- BiCrVTi5 (space group Amm2, #38): r2SCAN atomic volume 18 Å³ per atom
- Na2SiO3 (space group Cmc21): SCAN atomic volume 13 Å³ per atom [lab value: volume 12.58 Å³/atom (diffraction)]
- SrGaSn5 (space group Cmc21): r2SCAN atomic volume 30 Å³ per atom
- NiInO3 (space group Ibca): r2SCAN+U atomic volume 11 Å³ per atom
- PtAu2MoO6 (space group C2/c): r2SCAN atomic volume 15 Å³ per atom
- W2In2O5 (space group P21/c, #14): r2SCAN atomic volume 15 Å³ per atom
- CoLiTe (space group F-43m, #216): r2SCAN atomic volume 20 Å³ per atom
- MoW2O7 (space group Cmmm, #65): r2SCAN+U+rVV10 atomic volume 13 Å³ per atom
- Ga2Cr9Si (space group P42/mmc, #131): r2SCAN atomic volume 13 Å³ per atom
- AgAlI4 (space group I-4): r2SCAN atomic volume 41 Å³ per atom
- Fe5Mn (space group P6/mmm, #191): r2SCAN atomic volume 14 Å³ per atom
- InAsSe3 (space group R-3m): r2SCAN+rVV10 atomic volume 24 Å³ per atom